r²SCAN gives CuHg2GaTe4 (space group I-42m) a lattice parameter a of 6.257 angstrom, a unit cell dimension c of 12.76 angstrom, a density of 6.946 g/cm3 and an average nearest-neighbor distance of 2.664 angstrom.
r²SCAN gives Nb (space group Cccm) a lattice parameter a of 2.953 angstrom, a b of 5.168 angstrom, a unit cell dimension c of 14.55 angstrom, a density of 8.338 g/cm3 and an average nearest-neighbor distance of 2.828 angstrom. As measured, Nb (Im-3m) has a density of 8.58 g/cm³ (298 K, from structural data).
r2SCAN+D3(BJ) gives C16H10HgN4O2 (space group P-1) (at 4 GPa) a lattice parameter a of 4.454 angstrom, a b of 6.738 angstrom, a unit cell dimension c of 10.62 angstrom, a density of 2.817 g/cm3, an average nearest-neighbor distance of 1.194 angstrom and a min. Hg–1NN distance of 2.036 angstrom. As measured, C16H10HgN4O2 (P-1) has a = 4.555, b = 7.537, c = 10.635 Å (single crystal, 85 K, single-crystal X-ray diffraction, on the paper's own axes).
r2SCAN+rVV10 predicts that NbTi2SSe5 (space group P3m1) has a lattice parameter a of 3.506 angstrom, a unit cell dimension c of 18.25 angstrom, a density of 5.262 g/cm3, an average nearest-neighbor distance of 2.539 angstrom, a min. Se–1NN distance of 2.540 angstrom and a longest Se–neighbour distance in the first coordination sphere of 2.605 angstrom.
PBEsol predicts that Föppl-structure LiO has a lattice parameter a of 3.124 angstrom, a unit cell dimension c of 7.571 angstrom, a density of 2.382 g/cm3 and an average nearest-neighbor distance of 1.787 angstrom. Experiment gives it a = 3.183, c = 7.726 Å (diffraction) and a density of 2.31 g/cm³ (hexagonal, 298 K).
PBEsol gives Pt3AgCu4 (space group P2/m) a lattice parameter a of 5.415 angstrom, a b of 2.730 angstrom, a unit cell dimension c of 7.338 angstrom, a density of 14.50 g/cm3, an average nearest-neighbor distance of 2.600 angstrom and a β angle of the conventional unit cell of 90.39 degrees.
rev-vdW-DF2 predicts that Cu2TiTe3 (space group P21/m) has a lattice parameter a of 7.533 angstrom, a b of 3.828 angstrom, a unit cell dimension c of 10.34 angstrom, a density of 6.431 g/cm3, an average nearest-neighbor distance of 2.610 angstrom and a β angle of the conventional unit cell of 105.0 degrees.
r²SCAN gives CaCu2O3 (space group Pmmn) a lattice parameter a of 4.058 angstrom, a b of 10.27 angstrom, a unit cell dimension c of 3.516 angstrom, a density of 4.879 g/cm3 and an average nearest-neighbor distance of 1.937 angstrom. When CaCu2O3 (Pmmn) is measured, a = 9.949 Å (orthorhombic buckled two-leg ladder, 10 K, Pmmn setting, neutron powder diffraction, on the paper's own axes).
r²SCAN gives ScPd6Sb (space group P4/mmm) a lattice parameter a of 5.632 angstrom, a unit cell dimension c of 4.027 angstrom, a density of 10.47 g/cm3, an average nearest-neighbor distance of 2.798 angstrom, a min. Sb–1NN distance of 2.816 angstrom and a longest Sb–neighbour distance in the first coordination sphere of 2.849 angstrom.
r²SCAN predicts that V2AlC MAX phase has a lattice parameter a of 2.886 angstrom, a unit cell dimension c of 13.12 angstrom, a density of 4.945 g/cm3, an average nearest-neighbor distance of 2.190 angstrom and a minimum distance from V to any other atom of 2.013 angstrom. Measurements on V2AlC (P63/mmc) find a = 2.914, c = 13.19 Å (211 MAX phase) and a density of 4.81 g/cm³ (polycrystal).
r²SCAN predicts that Ge4SiC3 (space group R3m) has a lattice parameter a of 3.488 angstrom, a unit cell dimension c of 34.50 angstrom, a density of 4.860 g/cm3 and an average nearest-neighbor distance of 2.000 angstrom.
r2SCAN+D3(BJ) predicts that Ta3MoSe8 (space group Imm2) (+0.5% uniaxial strain along [100]) has a lattice parameter a of 3.434 angstrom, a b of 25.81 angstrom, a unit cell dimension c of 5.918 angstrom, a density of 8.044 g/cm3, an average nearest-neighbor distance of 2.571 angstrom and a min. Mo–1NN distance of 2.552 angstrom.
r²SCAN gives Co4ZnSi3 (space group R3) a lattice parameter a of 6.229 angstrom, a unit cell dimension c of 7.843 angstrom, a density of 7.285 g/cm3, an average nearest-neighbor distance of 2.281 angstrom, a min. Zn–1NN distance of 2.380 angstrom and a longest Zn–neighbour distance in the first coordination sphere of 2.730 angstrom.
HSE06 predicts that BaSr2CaS4 (space group Cmmm) (-2% biaxial strain in the (001) plane) has a lattice parameter a of 8.392 angstrom, a b of 11.86 angstrom, a unit cell dimension c of 4.332 angstrom, a density of 3.705 g/cm3, an average nearest-neighbor distance of 2.925 angstrom and a min. Ba–1NN distance of 3.078 angstrom.
r²SCAN predicts that Sr3PtIn3Sn2 (space group P-62m) has a lattice parameter a of 7.819 angstrom, a unit cell dimension c of 4.727 angstrom, a density of 6.898 g/cm3, an average nearest-neighbor distance of 3.059 angstrom, a min. Pt–1NN distance of 2.967 angstrom and a longest Pt–neighbour distance in the first coordination sphere of 3.160 angstrom.
PBEsol gives Hf2Ti2Mn3Ir (space group Pmmm) a lattice parameter a of 3.074 angstrom, a b of 4.342 angstrom, a unit cell dimension c of 8.675 angstrom, a density of 11.61 g/cm3, an average nearest-neighbor distance of 2.630 angstrom and a min. Mn–1NN distance of 2.588 angstrom.
PBEsol predicts that CaIr2In2 (space group I4/mmm) (started as Fmmm) has a lattice parameter a of 4.383 angstrom, a unit cell dimension c of 11.05 angstrom, a density of 10.23 g/cm3, an average nearest-neighbor distance of 2.702 angstrom and a minimum distance from Ir to any other atom of 2.403 angstrom.
r²SCAN predicts that Hf10Ga6N (space group P-31m) has a lattice parameter a of 7.924 angstrom, a unit cell dimension c of 5.655 angstrom, a density of 11.97 g/cm3, an average nearest-neighbor distance of 2.576 angstrom, a min. Ga–1NN distance of 2.744 angstrom and a longest Ga–neighbour distance in the first coordination sphere of 3.460 angstrom.
r²SCAN gives BaNiCl6 (space group R-3m) (at 1 GPa) a lattice parameter a of 9.151 angstrom, a unit cell dimension c of 7.793 angstrom, a density of 3.603 g/cm3, an average nearest-neighbor distance of 2.345 angstrom, a min. Ba–1NN distance of 3.170 angstrom and a longest Ba–neighbour distance in the first coordination sphere of 3.896 angstrom.
r²SCAN predicts that TiBi2FeO6 (space group R-3) (-1.5% biaxial strain in the (0001) plane) has a lattice parameter a of 5.648 angstrom, a unit cell dimension c of 13.25 angstrom, a density of 8.409 g/cm3, an average nearest-neighbor distance of 2.056 angstrom, a min. Fe–1NN distance of 2.099 angstrom and a longest Fe–neighbour distance in the first coordination sphere of 2.100 angstrom.
r²SCAN predicts that Ba2Au2Zn (space group C2/m) (+1.6% biaxial strain in the (001) plane) has a lattice parameter a of 12.35 angstrom, a b of 4.644 angstrom, a unit cell dimension c of 12.08 angstrom, a density of 7.902 g/cm3, an average nearest-neighbor distance of 2.949 angstrom and a min. Ba–1NN distance of 3.313 angstrom.
r²SCAN gives Ti3InO (space group Cmcm) (at 3 GPa) a lattice parameter a of 3.041 angstrom, a b of 11.01 angstrom, a unit cell dimension c of 8.740 angstrom, a density of 6.229 g/cm3, an average nearest-neighbor distance of 2.219 angstrom and a min. O–1NN distance of 2.044 angstrom.
HSE06 predicts that FeBi2F8 (space group C2/m) has a lattice parameter a of 9.987 angstrom, a b of 7.340 angstrom, a unit cell dimension c of 4.774 angstrom, a density of 6.320 g/cm3, an average nearest-neighbor distance of 2.106 angstrom and a β angle of the conventional unit cell of 110.0 degrees.
PBEsol predicts that Mn3Co3Ni2 (space group Immm) (+1% biaxial strain in the (100) plane) has a lattice parameter a of 2.880 angstrom, a b of 3.906 angstrom, a unit cell dimension c of 15.56 angstrom, a density of 8.710 g/cm3, an average nearest-neighbor distance of 2.404 angstrom and a min. Mn–1NN distance of 2.385 angstrom.
r2SCAN+rVV10 gives CdSnMg2O4 (space group Pmm2) a lattice parameter a of 5.587 angstrom, a b of 5.632 angstrom, a unit cell dimension c of 4.038 angstrom, a density of 4.492 g/cm3 and an average nearest-neighbor distance of 2.035 angstrom.
PBEsol gives Co5Al4 (space group I4/mmm) a lattice parameter a of 7.591 angstrom, a unit cell dimension c of 3.677 angstrom, a density of 6.310 g/cm3, an average nearest-neighbor distance of 2.373 angstrom, a min. Al–1NN distance of 2.304 angstrom and a longest Al–neighbour distance in the first coordination sphere of 2.554 angstrom.
r²SCAN predicts that W2Rh2CoAl5 (space group P-1) (C2/m order) has a lattice parameter a of 4.219 angstrom, a b of 5.252 angstrom, a unit cell dimension c of 6.860 angstrom, a density of 9.218 g/cm3 and an average nearest-neighbor distance of 2.516 angstrom.
r²SCAN gives CaSn2 (space group R-3m) a lattice parameter a of 4.463 angstrom, a unit cell dimension c of 16.46 angstrom, a density of 4.867 g/cm3 and an average nearest-neighbor distance of 3.041 angstrom.
r²SCAN predicts that CoNi2Ga (space group P4/mmm) has a lattice parameter a of 3.609 angstrom, a unit cell dimension c of 3.478 angstrom, a density of 9.017 g/cm3, an average nearest-neighbor distance of 2.506 angstrom, a min. Co–1NN distance of 2.506 angstrom and a longest Co–neighbour distance in the first coordination sphere of 2.552 angstrom.
r²SCAN predicts that TiWAl6 (space group C2/m) (-0.5% uniaxial strain along [100]) has a lattice parameter a of 9.160 angstrom, a b of 3.782 angstrom, a unit cell dimension c of 7.624 angstrom, a density of 5.425 g/cm3, an average nearest-neighbor distance of 2.682 angstrom and a min. Ti–1NN distance of 2.682 angstrom.
PBEsol predicts that MnB2 (space group P6/mmm) (+2.4% uniaxial strain along [0001]) has a lattice parameter a of 2.973 angstrom, a unit cell dimension c of 2.950 angstrom, a density of 5.627 g/cm3, an average nearest-neighbor distance of 1.899 angstrom, a min. Mn–1NN distance of 2.263 angstrom and a longest Mn–neighbour distance in the first coordination sphere of 2.263 angstrom. Experiment gives unstrained MnB2 (P6/mmm) a density of 5.3 g/cm³. Experiment gives unstrained MnB2 (hexagonal, P6/mmm) a = 3.009, c = 3.037 Å.
r²SCAN predicts that Zr6Al2BC (space group R-3m) has a lattice parameter a of 6.456 angstrom, a unit cell dimension c of 31.61 angstrom, a density of 5.450 g/cm3 and an average nearest-neighbor distance of 2.464 angstrom.